Calculated properties

compound, symmetry, case, theory, remark, result, experiment
GaS (gallium sulfide), "R-3m, rhombohedral", +1.2% (0001) biaxial strain, LDA, -, lowest optical phonon at the zone centre (negative if imaginary) 72.99 cm⁻¹, -
HfSiO4, "P-42_1m, tetragonal", with the lattice vectors of HfTiO4, PBE, -, calculated smallest direct gap 2.734 eV, -
Ta2NbPO10, "Pmm2, orthorhombic", with the lattice vectors of Ta2NbVO10, PBEsol, -, mean distance to the nearest neighbour 1.818 Å; mean distance from the P site to its 5 nearest neighbours 1.743 Å, -
IrCoNi2Si4 (iridium cobalt nickel silicide), "Pm, monoclinic", -2.4% (001) biaxial strain, GFN1-xTB (tight binding), doubtful: it relaxed to a cell whose proportions differ from the given one's by over 8%, "energy relative to the unstrained cell 9.690 meV/atom; mean in-plane stress, positive in tension -4.979 GPa", -
RuAsP, "Pmn2_1, orthorhombic", uniaxial strain ε = -0.75% along [001], PBE, without LO-TO splitting, highest zone-center phonon frequency 442 cm-1, -
Fe5Co2PtNi2, P4/mmm, -, EAM (force field), doubtful: it relaxed to a cell whose proportions differ from the given one's by over 8%, elastic constant C44 116.5 GPa; Poisson's ratio (Hill average) 0.338, -
β-Si3N4, P63/m, at 20 GPa, PBEsol, -, lowest optical phonon at the zone centre (negative if imaginary) 155.7 cm⁻¹; mean electronic relative permittivity 4.223, Si3N4 (P63/m) at ambient pressure: electronic permittivity = 4
ordered Cd0.5Hg0.5S, "C2, monoclinic", -, HSE06@PBE, -, calculated band gap 1.4 eV, -
wurtzite GaN, P63mc, +0.75% biaxial strain in the (0001) plane, GW (G0W0@PBE), -, calculated smallest direct gap 2.713 eV, "unstrained GaN (2H, P63mc): band gap = 3.44 eV (direct)"
Sr2H3I, "P-3m1, trigonal", uniaxial strain ε = -2% along [1-100], PBE, -, volume 20 Å³/atom, -
Mg2ZnCdO4, P-4m2, "+2% uniaxial strain along [110], other dimensions held", PBE+D3, -, calculated smallest direct gap 1.407 eV, -
CsKSnN2 (cesium potassium tin nitride), "P-4m2, tetragonal", -, PBEsol, -, volume 25 Å³/atom, -